Calculated properties

Within DFT (r2SCAN), TaVGaC (No. 186) is found to have an atomic volume of 13.1 A^3/atom. Within DFT (r2SCAN), Y2Ag2In (P4/mbm) is found to have an atomic volume of 23.8 A^3/atom. Na2Ni(CN)4·3H2O (P-1) was studied in r2SCAN+rVV10, where its atomic volume equals 11.5 A^3/atom. When it is measured, the volume is 12.35 Å³/atom (295 K, diffraction). SrZnSi (No. 194) was studied in DFT (r2SCAN), where its atomic volume equals 23.9 A^3/atom. Within r2SCAN+rVV10, PuO<sub>2</sub>(O<sub>2</sub>)·4H<sub>2</sub>O (No. 15) is found to have an atomic volume of 9.3 A^3/atom. Within DFT (r2SCAN), La2CoNiC (P4/mmm) is found to have an atomic volume of 20.0 A^3/atom. Sr<sub>3</sub>Ti<sub>2</sub>MoO<sub>9</sub> (No. 12) was studied in r2SCAN+U, where its atomic volume equals 12.3 A^3/atom. CaLa<sub>4</sub>Bi<sub>5</sub> (No. 71) was studied in r2SCAN+rVV10, where its atomic volume equals 36.0 A^3/atom. Within DFT (r2SCAN), AmMoO<sub>5</sub> (No. 14) is found to have an atomic volume of 14.2 A^3/atom. Within DFT (r2SCAN), Sr<sub>2</sub>CdZn<sub>4</sub>Sn<sub>3</sub> (No. 115) is found to have an atomic volume of 23.7 A^3/atom. K<sub>2</sub>Co<sub>3</sub>ScF<sub>12</sub> (No. 12) was studied in r2SCAN+U, where its atomic volume equals 16.0 A^3/atom. Sc4Pd3Sn (R-3m) was studied in DFT (r2SCAN), where its atomic volume equals 19.0 A^3/atom. HgNiO (Cmmm) was studied in DFT (r2SCAN), where its atomic volume equals 15.2 A^3/atom. Ba6AuAs2 (C2/m) was studied in r2SCAN+rVV10, where its atomic volume equals 49.5 A^3/atom. Within DFT (r2SCAN), HfZrMoNi (F-43m) is found to have an atomic volume of 17.1 A^3/atom. NaBa<sub>3</sub>RhO<sub>6</sub> (No. 167) was studied in DFT (r2SCAN), where its atomic volume equals 15.9 A^3/atom. Within DFT (r2SCAN), Ti<sub>8</sub>CrBi<sub>2</sub> (No. 71) is found to have an atomic volume of 18.1 A^3/atom. Hg<sub>2</sub>PuF<sub>4</sub> (No. 12) was studied in r2SCAN+U, where its atomic volume equals 24.0 A^3/atom. Within DFT (r2SCAN), Sr<sub>2</sub>Rh<sub>3</sub>CuGa<sub>4</sub> (No. 115) is found to have an atomic volume of 18.9 A^3/atom. Within DFT (r2SCAN), cubic disilver oxide is found to have an atomic volume of 17.9 A^3/atom. As measured, it has a volume of 17.98 Å³/atom (diffraction). Within DFT (r2SCAN), InZr<sub>3</sub>F<sub>15</sub> (No. 167) is found to have an atomic volume of 12.4 A^3/atom. Within DFT (r2SCAN), KNa(BH4)2 (R-3m) is found to have an atomic volume of 10.2 A^3/atom. Within DFT (r2SCAN), BaCu<sub>2</sub>Al<sub>3</sub> (No. 191) is found to have an atomic volume of 19.2 A^3/atom. Within r2SCAN+rVV10, La3AuO (Pnma) is found to have an atomic volume of 25.1 A^3/atom. Within r2SCAN+rVV10, C<sub>12</sub>H<sub>8</sub>Ag<sub>2</sub>N<sub>8</sub>O<sub>6</sub> (No. 15) is found to have an atomic volume of 10.2 A^3/atom. Ag<sub>2</sub>CdO<sub>4</sub> (No. 141) was studied in DFT (r2SCAN), where its atomic volume equals 14.4 A^3/atom. Within DFT (r2SCAN), YSc3S4 (Cmmm) is found to have an atomic volume of 18.6 A^3/atom. Within DFT (r2SCAN), ScFeGa<sub>3</sub> (No. 221) is found to have an atomic volume of 15.6 A^3/atom. Within r2SCAN+rVV10, RbCrP2Se2S5 (C2) is found to have an atomic volume of 24.5 A^3/atom. MgAgZn<sub>2</sub> (No. 99) was studied in DFT (r2SCAN), where its atomic volume equals 16.2 A^3/atom. Within DFT (r2SCAN), Ca<sub>3</sub>RhAg<sub>2</sub> (No. 65) is found to have an atomic volume of 23.1 A^3/atom. Within DFT (r2SCAN), TlAg<sub>2</sub>CaF<sub>8</sub> (No. 10) is found to have an atomic volume of 13.7 A^3/atom.